DFT results

ilmenite CdSnO₃ by DFT (r2SCAN) → volume 13 Å³/atom
In4AlN5 in I-4m2 by DFT (r2SCAN) → energy of formation -0.1 eV/atom
MnP in No. 62 by DFT (PBEsol) → volume 11 Å³/atom; vs expt.: volume 12.34 Å³/atom (diffraction)
Ni₃AuS₄ in No. 166 by DFT (r2SCAN) → density 6.55 g/cm³, energy above competing phases 21 meV/atom, cohesive energy 4.05 eV/atom, states at Fermi level 0.37 per eV per atom
Y2Fe5Co12 in R-3m by DFT (r2SCAN) → largest atomic moment 2.89 μB, magnetisation 1.57 T, size of the spin polarisation at Fermi level 62 %, lead of parallel spins over the best other order 122 meV per magnetic atom
ordered Be₃As₀.₅P₁.₅ in No. 164, (0001) facet by DFT (r2SCAN) (remark: may be polar) → surface energy 0.4 J/m2
Pt₂SnVSe₆ in No. 193 by r2SCAN+rVV10 → volume 24 Å³/atom
Nb₄S₅ in No. 36 by r2SCAN+rVV10 → mean voltage with Li down to 0.05 V 1.11 V, capacity for Li down to 0.05 V 504 mAh/g, change of volume with Li down to 0.05 V 94 %
Ta₂MoFe₆ in No. 194, u: 6.4, double counting: fixed, bands: pbesol, kelvin: 600 by PBEsol+DMFT at 600 K with U = 6.4 eV and a fixed double counting, paramagnetic → paramagnet's gap by DMFT 0.0 eV, mass enhancement by DMFT 2.00, electronic heat capacity coefficient γ by DMFT, per formula unit 91.7 mJ/(mol K²), paramagnet's largest lasting local moment along one axis by DMFT 0.89 μB, largest instantaneous local moment along one axis by DMFT 2.01 μB
YCu3O6 in I41/a by DFT (r2SCAN) → net moment 0.0 μB/atom
YSnVS5 in Pbam by r2SCAN+rVV10 → largest atomic moment 1.62 μB, magnetisation 0.00 T, lead of parallel spins over the best other order -2 meV per magnetic atom
TlSb in F-43m by r2SCAN+rVV10 → net moment 0.0 μB/atom
Sc₃RuC₄ in No. 71 by DFT (r2SCAN) → energy of formation -0.6 eV/atom
Ba2HfReN5 in Cmcm by DFT (r2SCAN) → theoretical least direct gap 1.52 eV
NaCaCo₂N₂ in No. 134 by DFT (r2SCAN) → net moment 0.0 μB/atom
CO2 in Pa-3 by DFT (r2SCAN) → energy of formation -1.4 eV/atom